Calculated properties

compound  space group  system  functional  remark  result  measured
tetragonal PbTiO₃  -  -  revPBE  it relaxed far from the starting structure  E_f -2.2 eV per atom  formation enthalpy -1198.7 kJ/mol (macedonite, 298.15 K)
C16 CuAl₂  -  -  DFT-PBEsol  -  volume 14 A^3/atom  volume 14.96 Å³/atom (diffraction)
rock salt RbCl  Fm3̄m, cubic  -  RPBE  -  zone-center TO phonon frequency 83.6 cm⁻¹  zone-centre TO phonon 116 cm⁻¹ (infrared reflectivity oscillator fit)
cubic Heusler Ni₂MnGa  -  -  r2SCAN+rVV10  -  E_coh 4.47 eV per atom  -
TiS3  P21/m  on the r2SCAN+rVV10 structure  hybrid DFT (HSE06)  -  calculated minimum direct band gap 1.11 eV  band gap 0.9 eV (77 K, photocurrent spectroscopy)
Na₂O₂  P6̄2m, hexagonal  -  DFT-PBE  -  E_f -1.1 eV per atom  formation enthalpy -510.9 kJ/mol, or -1.324 eV/atom (298 K)
3C-SiC  F4̄3m, cubic  -  HSE06+D3  -  length of lattice vector a 4.317 angstrom  a = 4.36 Å (3C, 300 K)
YCu  Pm-3m  -  PET-OMat (a learned potential that was trained on PBE), at its own relaxed structure and not DFT's  -  E_f -0.3 eV per atom  formation enthalpy -39 kJ/mol